Computed values

According to hybrid DFT (HSE06), intermetallic Zr2IrAuSn2 (R3m) has a theoretical E_g^dir of 1.938 eV. At the MACE-MPA-0 (machine-learned potential) level, intermetallic LaSn2Pb (P4/mmm) shows a transverse sound velocity v_t of the polycrystalline aggregate of 1.622 km/s and a Debye characteristic temperature from elastic data of 176.6 K. At the DFT-PBEsol level, α-germanium(II) telluride (R3m) shows an a of 4.163 Å, a unit-cell parameter c of 10.48 Å, a mass per unit volume of 6.338 g/cm^3, an average nearest-neighbor distance ⟨d_NN⟩ of 2.829 Å and a shortest interatomic distance of 2.829 Å. As measured, GeTe (R3m) has a = 4.162, c = 10.672 Å (polycrystal, 295 K, XRD) and a density of 6.2 g/cm³ (approximate). At the PW91 level, the (110) surface of intermetallic Fe2RhCo (P4/mmm) (8.2 Å thin film) shows a net magnetization of 2.16 Bohr magnetons per atom. At the GFN1-xTB (tight binding) level, a neutral molybdenum antisite on the sulfur site (site 2 of 4) in titanium molybdenum sulfide (TiMo3S8) (P-6m2) (36 atoms per supercell) shows a DOS within ~0.4 eV of E_F of 0.431 states/eV per atom. According to PBE+D3, substitutional tin on the gallium site in gallium aluminum oxide (GaAlO3) (R3c) (site fraction 1/8) (remark: doubtful: it includes the strain energy of another functional's geometry) has a substitutional energy of 2.87 eV. At the DFT-PBE level, the (111) surface of intermetallic Al3Zn (Pm-3m) (11.6 Å thin film) shows an E_vac − E_F of 4.06 eV. At the LAK level, tantalum tungsten carbide (Ta3W3C5) (Cm) (remark: doubtful: it includes the strain energy of another functional's geometry) shows a formation energy per atom of -0.23 eV per atom. At the HSEsol level, the (10-10) surface of wurtzite boron nitride (4.4 Å thin film) shows a theoretical band-gap energy of 5.65 eV. When bulk BN (hexagonal, P63/mmc) is measured, the band gap is 6.4 eV (approximate). At the DFT-PBEsol level, the (010) surface of TiNb2CN2 (Imm2) (4.3 Å thin film) shows an E_vac − E_F of 3.12 eV. At the DFT-PBE level, marcasite FeS2 (Pnnm) (remark: doubtful: it includes the strain energy of another functional's geometry) shows a formation energy per atom of -0.51 eV per atom. Experimentally, FeS2 (Pnnm) has a formation enthalpy of -169.4 kJ/mol (marcasite, 298 K). At the DFT (LDA) level, a sheet of BiSb3Te6 (Cm) (1 layer) (remark: doubtful) shows an electron affinity χ of 3.96 eV. At the HSE06@PBE level, CuPt-ordered InAlP2 (R3m) shows a theoretical E_g^dir of 2.188 eV. Experiment gives Al0.5In0.5P (alloy, F-43m) a smallest direct gap of 2.61 eV (film, 6e+17 carriers per cm³, p-type cladding layer in laser structure, photoreflectance). According to DFT-PBEsol, the (010) surface of titanium(IV) oxide-II (Pbcn) (8.4 Å thin film) has a theoretical E_g^dir of 2.636 eV. When bulk TiO2 (anatase, I41/amd) is measured, the smallest direct gap is 3.5 eV. According to PBE+D3(BJ), the (010) surface of gallium aluminum arsenide (Ga3AlAs4) (Cm) (4.1 Å thin film) has an electron affinity χ of 3.43 eV. According to HSE06@PBE, the (100) surface of tetragonal hafnium(IV) oxide (7.1 Å thin film) has a theoretical band-gap energy of 5.42 eV. Measurements on bulk HfO2 (phase not stated) find a band gap of 5.6 eV. According to DFT-PBE, the (10-10) surface of intermetallic NaHg2 (P6/mmm) (13.4 Å thin film) has a DOS within ~0.2 eV of E_F of 0.383 states/eV per atom. According to DFT-PBE, Ti substituting for Ta in TaNi3 (Pmmn) (1 in 8) has a substitutional energy of -0.30 eV. According to DFT-PBE, the (110) surface of hafnium zirconium chromium nitride (HfZrCrN3) (I4mm) (4.5 Å thin film) has an E_vac − E_F of 2.65 eV. According to DFT-PBEsol, substitutional rubidium on the barium site (site 1 of 3) in barium strontium oxide (Ba5SrO6) (C2/m) (site fraction 1/10) (remark: doubtful: the moment doesn't fit the electron count, so bands are partly filled on this k-mesh) has a theoretical largest E_g near the Fermi energy of 2.294 eV and a theoretical energy gap between occupied and unoccupied states of 0.000 eV. At the MS2 level, substitutional tin on the arsenic site (next to 3 Ga and 1 In) in indium gallium aluminum arsenide (InGa2Al2As5) (Cm) (site fraction 1/15) (remark: doubtful: it includes the strain energy of another functional's geometry) shows a substitutional energy of 1.45 eV. According to DFT-PBEsol, a sheet of BiSb3Se6 has an electron affinity χ of 4.95 eV. At the PBE+D3(BJ) level, a neutral Mg vacancy (site 2 of 2) in Mg3Zn2O5 (C2/m) (30-atom cell, from the pure elements) (remark: doubtful: it includes the strain energy of another functional's geometry) shows an E_form of 7.58 eV. At the MACE-MPA-0 (machine-learned potential) level, Ta4V (Fmmm) shows a bulk elastic modulus of 195 GPa.